crystal & symmetry & system & measured & theory & volume [Å³/atom] \\
\hline
NbVN$_2$ & Pmmn & - & - & DFT-PBEsol & 9 \\
Cd$_4$Hg$_2$SeS$_5$ & P3m1 & +1.5% biaxial strain in the (11-20) plane & - & DFT-PBEsol & 26 \\
ordered ZnS$_{0.5}$Se$_{0.5}$ & F$\bar{4}$3m & - & - & AM05 & 21 \\
InBr & Cmcm & at 4.5 GPa & InBr (Cmcm) at ambient pressure: volume = 32.67 Å³/atom (diffraction) & PET-MAD-S 1.6 (machine-learned potential) & 27 \\